Computed values

As measured, unstrained CsAgF3 (I4/mcm) has a = 6.489, c = 8.52 Å (diffraction). Calculations on tetragonal perovskite CsAgF3 (under uniaxial strain of +2.25% in the [110] direction) with PBE yield a lattice parameter along the a axis of 6.527 Å, a lattice constant c of 8.922 Å, a density of 5.213 g/cm3, a mean NN distance of 2.313 Å, a min. Ag–1NN distance of 2.099 Å and a longest Ag–X distance (X = first-shell neighbor) of 2.360 Å. Calculations on orthorhombic GeO2 (Pccn) (+1.5% equibiaxial strain in (001)) with PBEsol yield a strain-induced change in total energy of 2.372 meV/atom and a mean in-plane normal stress in the tension-positive convention of 1.679 GPa. As measured, GaSe (P-6m2) has a formation enthalpy of -159 kJ/mol, or -0.824 eV/atom (298 K). With PBE+D3(BJ), we obtain for ε-GaSe a ΔE_f of -0.6 eV/atom. In the lab, unstrained ZnIn2Te4 (I-4) shows a band gap of 1.4 eV (roughly, a direct gap, at an unstated temperature, by optical absorption). Calculations on defect chalcopyrite ZnIn2Te4 (ε_biax = +1% in the (001) plane, all other strains zero) with LDA yield a calculated bandgap of 0.8 eV. Measurements on ZrO2 (P42/nmc) find an electronic permittivity of 4.9 (tetragonal, average over directions). Measurements on ZrO2 (baddeleyite, P21/c) find a size of the birefringence of 0.07 (greatest minus least index). Measurements on ZrO2 (tetragonal, P42/nmc) find a refractive index of 2.05 (film, visible region, approximate). With r²SCAN, we obtain for t-ZrO2 a lowest zone-center optical phonon frequency (negative if imaginary) of 101.2 cm-1, a relative permittivity ε_r (electronic contribution, averaged over directions) of 5.073, a polarization-averaged long-wavelength refractive index of 2.252 and a birefringence Δn (n_e − n_o) of -0.132. With MACE-MPA-0 (machine-learned potential), we obtain for hexagonal VTaC2 (P-6) a ΔE_f of -0.1 eV/atom. Calculations on monoclinic Pb5Sn5S6Te4 (Cm) with PBEsol yield a min. Te–1NN distance of 3.015 Å and a longest Te–X distance (X = first-shell neighbor) of 3.285 Å. With MACE-MPA-0 (machine-learned potential), we obtain for rhombohedral FeCoSi4 (R-3m) (-1.2% equibiaxial strain in (0001)) an average volume per atom of 13 Å³/atom. When BaSe (Fm-3m) is measured, the volume is 35.94 Å³/atom (diffraction). With r²SCAN, we obtain for rock-salt BaSe (Fm-3m) an average volume per atom of 37 Å³/atom. With MACE-MPA-0 (machine-learned potential), we obtain for orthorhombic AgAu2Sn (Pmm2) a ΔE_f of -0.1 eV/atom. With PBE+D4, we obtain for a 2D form of Bi2Te2S a hole eff. mass (directional harmonic avg.) of 0.333 m_0. With PBE, we obtain for tetragonal Ba2HfPbO6 (P4/mmm) an average volume per atom of 16 Å³/atom. With PBEsol, we obtain for Rb2PdF6 (Fm-3m) (remark: doubtful) a hole eff. mass (directional harmonic avg.) of 7.032 m_0. With PBE, we obtain for tetragonal GeTiO4 (P-421m) a lowest zone-center optical phonon frequency (negative if imaginary) of 20.20 cm-1, a relative permittivity ε_r (electronic contribution, averaged over directions) of 6.251 and a polarization-averaged long-wavelength refractive index of 2.500. With WC, we obtain for monoclinic CrMn2Se3 (C2/m) a density of states N(E) averaged over approximately E_F ± 0.4 eV of 0.483 states/eV per atom, a spin polarization ratio near the Fermi energy of -49.34 % and a maximum spin magnetic moment on a single atom of 3.707 μ_B. Calculations on rhombohedral PbAl2HfO6 (R32) with PBE yield a density of 8.293 g/cm3, a mean NN distance of 1.988 Å, a lattice parameter along the a axis of 5.336 Å, a lattice constant c of 13.05 Å and a Hf-site bond length averaged over the 3 nearest neighbours of 2.052 Å.